Task: estimate the r²SCAN result for Ce3Tl [Pm-3m].
Answer: volume 29.5 Å3/atom
Experimentally, Ce3Tl (Pm-3m) has a volume of 31.46 Å³/atom (diffraction).

Q: What does r²SCAN give for CeMgSn₂ [I4̄2m]?
A: The volume is 26.7 Å3/atom.

Task: estimate the r²SCAN result for Pd₅Pt₅Au₂ [P1̄].
Answer: volume 15.5 Å3/atom

Q: What does r²SCAN+U give for LaCr(AsO4)2 [P-3m1]?
A: The volume is 13.9 Å3/atom.

Q: What does r²SCAN+U give for Ba₂LuUO₆ [I4/m]?
A: The volume is 16.1 Å3/atom.

Q: What does r²SCAN give for La₅Ru₃Zn₂ [I2₁3]?
A: The volume is 23.9 Å3/atom.

Task: estimate the r²SCAN+rVV10 result for C₁₂H₁₄AgN₃O₃S [Pc].
Answer: volume 9.4 Å3/atom

Q: What does r²SCAN give for Ti₂FeCoSb₂ [R3m]?
A: The volume is 17.3 Å3/atom.

Task: estimate the r²SCAN result for Ba₂Pd₂Ga [Immm].
Answer: volume 26.9 Å3/atom

Q: What does r²SCAN+rVV10 give for Ba₃AuI₂ [C2/m]?
A: The volume is 42.1 Å3/atom.

Q: What does r²SCAN+U give for CaScPu₂O₈ [P2]?
A: The volume is 13.7 Å3/atom.

Task: estimate the r²SCAN+rVV10 result for BaCaAs₂ [P6̄2m].
Answer: volume 31.0 Å3/atom

Task: estimate the r²SCAN result for Sn2Nb2O7 [Fd-3m].
Answer: volume 13.6 Å3/atom

Q: What does r²SCAN give for RaSi₇P₁₀ [P1]?
A: The volume is 20.9 Å3/atom.

Task: estimate the r²SCAN result for La₆Au₂CN [P2₁/c].
Answer: volume 26.2 Å3/atom

Task: estimate the r²SCAN+rVV10 result for MnPdTe₃ [Pm].
Answer: volume 25.5 Å3/atom

Task: estimate the r²SCAN result for YCu₄Ga [F4̄3m].
Answer: volume 14.6 Å3/atom

Q: What does r²SCAN give for HgOs₂F₁₁ [C2/m]?
A: The volume is 16.5 Å3/atom.

Q: What does r²SCAN+rVV10 give for Li₂NpSnCl₈ [P1̄]?
A: The volume is 26.6 Å3/atom.

Task: estimate the r²SCAN+rVV10 result for C₁₁H₁₂N₂O₃S [P1̄].
Answer: volume 9.4 Å3/atom

Task: estimate the r²SCAN result for Sc₄RhIn [F4̄3m].
Answer: volume 21.7 Å3/atom

Task: estimate the r²SCAN+U result for Y2MgMnO6 [P21/c].
Answer: volume 10.9 Å3/atom

Task: estimate the r²SCAN result for CoNiSi₄ [R3̄m].
Answer: volume 12.7 Å3/atom

Task: estimate the r²SCAN result for Ce₅Cu₁₉P₁₂ [P31m].
Answer: volume 15.1 Å3/atom

Task: estimate the r²SCAN result for CsRhPbH6 [P3m1].
Answer: volume 15.7 Å3/atom

Q: What does r²SCAN give for Pt₆Bi₂P [C2/m]?
A: The volume is 18.0 Å3/atom.

Task: estimate the r²SCAN+U+rVV10 result for Cu₂PuBr₈ [C2/m].
Answer: volume 31.2 Å3/atom

Q: What does r²SCAN+rVV10 give for KTlHgSe2 [Pccm]?
A: The volume is 41.5 Å3/atom.

Q: What does r²SCAN+rVV10 give for CaAsSe3 [P21/c]?
A: The volume is 25.9 Å3/atom.

Task: estimate the r²SCAN result for Hf₂CrFe₃ [R3̄m].
Answer: volume 14.5 Å3/atom

Q: What does r²SCAN+rVV10 give for In₂Po₅ [C2/m]?
A: The volume is 37.2 Å3/atom.

Q: What does r²SCAN give for AmBS₃ [Pna2₁]?
A: The volume is 20.1 Å3/atom.